How well do first-principles methods describe CaPd2As2 (I4/mmm)?

Debye temperature: expt.: 276 K (ThCr2Si2-type, collapsed tetragonal, single crystal, calorimetric, low-temperature heat capacity) | calculated: DFT-r2SCAN 261 K; DFT-PBEsol 260.9 K
Superconducting temperature: expt.: 1.27 K (ThCr2Si2 type, collapsed tetragonal) | calculated: DFT-r2SCAN 1.2 K; r²SCAN, by Allen and Dynes formula 1.4 K; isotropic Eliashberg theory in PBEsol 1.1 K; r²SCAN, by McMillan's formula 1.4 K; anisotropic Eliashberg theory in PBEsol 1.3 K
Band gap: expt.: 0 eV (ThCr2Si2 type, collapsed tetragonal, a metal, no gap) | calculated: DFT-r2SCAN 0.00 eV; AM05 0.00 eV; TPSS 0.00 eV; DFT-HSE06 0.00 eV; revTPSS 0.00 eV; revPBE 0.00 eV; vdW-DF 0.00 eV; DFT (LDA) 0.00 eV; DFT-PBE 0.00 eV; WC 0.00 eV; r²SCAN+rVV10 0.00 eV; RPBE 0.00 eV; LAK 0.00 eV; DFT-PBEsol 0.00 eV
Electron-phonon coupling: expt.: 0.474 (by McMillan's formula, inverted McMillan formula from Tc and the Debye temperature) | calculated: linear response in PBEsol 0.57; DFT-r2SCAN 0.57